Computed values

HSE06@PBE run on InAlO3 (#161) finished: calculated smallest direct gap = 4.031 eV
PBE+D3(BJ) run on Se (P3221), at 4.5 GPa (remark: doubtful: the gap is so narrow that the bands may be crossed or inverted) finished: calculated smallest direct gap = 0.102 eV; vs measured: Se (β, P21/c) at ambient pressure: band gap 1.74 eV
GW (G₀W₀@PBE) run on Mo2SSe2Te (P3m1), -0.8% biaxial strain in the (0001) plane finished: calculated smallest direct gap = 1.271 eV
GGA-PBEsol run on Ca2Cd2SbAsI2 (#42), [001]–[100] shear strain: +3.6% finished: calculated smallest direct gap = 1.457 eV
HSE run on beta-silicon nitride (#176), +1.6% biaxial strain in (0001), no Poisson relaxation finished: calculated smallest direct gap = 6.029 eV; vs measured: unstrained Si3N4 (cubic spinel, Fd-3m): band gap 4.8 eV (powder, soft X-ray absorption and emission spectroscopy)
GGA-PBEsol run on Hf3GeO8 (#215) finished: calculated smallest direct gap = 4.390 eV
GGA-PBE run on InAl2N3 (#8), -1.6% biaxial strain parallel to (100) finished: calculated smallest direct gap = 1.754 eV
r²SCAN run on beta-yttrium disilicate (#12), -3% biaxial strain parallel to (100) finished: calculated smallest direct gap = 5.364 eV
SCAN run on LaScBr4Cl2 (Pm), +0.75% uniaxial strain along [001] finished: calculated smallest direct gap = 2.807 eV
HSE06@PBE run on KAlZr2O6 (#38), relaxed from the Cm phase finished: calculated smallest direct gap = 5.130 eV
PBE0@PBE run on GeSb2SeTe3, sheet, -1% uniaxial strain along a shortest lattice vector (remark: doubtful: the step to a band edge, which was taken from another method's bands, may not hold here) finished: calculated smallest direct gap = 1.669 eV
HSE run on LaTaO4 (P-4m2) finished: calculated smallest direct gap = 4.148 eV
GGA-PBE run on germanium (#96) finished: calculated smallest direct gap = 0.291 eV
HSE06@PBE run on hexagonal cadmium sulfide, +2.4% biaxial strain parallel to (11-20) finished: calculated smallest direct gap = 1.898 eV; vs measured: unstrained CdS (wurtzite, P63mc): band gap 2.45 eV
GGA-PBEsol run on GaAl5As6 (#156) finished: calculated smallest direct gap = 1.255 eV
PBE0 run on tetragonal lead titanate (#99), -1.5% biaxial strain parallel to (100) finished: calculated smallest direct gap = 4.129 eV
HSE06@PBE run on Cd2InGaO5 (#194) finished: calculated smallest direct gap = 1.617 eV
GGA-PBE run on CdSnI4, 2D sheet, in the PbSnI4 lattice finished: calculated smallest direct gap = 2.196 eV
GLLB-SC run on ordered Cd0.5Zn0.5F2 (#65), pressure: 12 GPa finished: calculated smallest direct gap = 5.964 eV
PBE+D3(BJ) run on wurtzite boron nitride, -0.75% biaxial strain parallel to (0001) finished: calculated smallest direct gap = 8.371 eV; vs measured: BN (hexagonal (layered), P63/mmc): smallest direct gap 6.42 eV (film, 300 K, photocurrent excitation spectroscopy)
PBE+D3(BJ)+U run on MgSnO2 (Pmm2), on the lattice of CdSnO2 finished: calculated smallest direct gap = 1.631 eV
GFN1-xTB (tight binding) run on SnSi5C6 (#156) finished: calculated smallest direct gap = 2.322 eV
r²SCAN run on Pb2CdSe3 (P-3m1) finished: calculated smallest direct gap = 0.893 eV
rev-vdW-DF2 run on SnPtS2Se2 (P3m1), +1.12% shear strain between [11-20] and [0001] (remark: doubtful: the gap is so narrow that the bands may be crossed or inverted) finished: calculated smallest direct gap = 1.025 eV
HSE06@PBE run on Ca2CdSnF8 (#99) finished: calculated smallest direct gap = 4.598 eV
PBE0@PBE run on Ba2HfZrO6 (#123), pressure: 3 GPa finished: calculated smallest direct gap = 6.108 eV
HSE run on AuBr (P42/ncm), +2.4% biaxial strain in the (001) plane finished: calculated smallest direct gap = 2.348 eV
GW (G₀W₀@PBE) run on GeSi5C6 (#156), pressure: 6 GPa finished: calculated smallest direct gap = 4.035 eV
PBE0 run on Ga4SbAs3 (P3m1) finished: calculated smallest direct gap = 1.007 eV; vs measured: GaAs0.75Sb0.25 (alloy, F-43m): band gap 1.08 eV (film, 300 K, photoemission)
HSE06@PBE run on lanarkite (Pb2SO5) finished: calculated smallest direct gap = 4.501 eV
GW (G₀W₀@PBE) run on MgScSe2I (I-4m2), +2.25% shear strain between [001] and [100] finished: calculated smallest direct gap = 3.224 eV
GGA-PBE run on ZrTe2O8 (P-3m1) finished: calculated smallest direct gap = 2.748 eV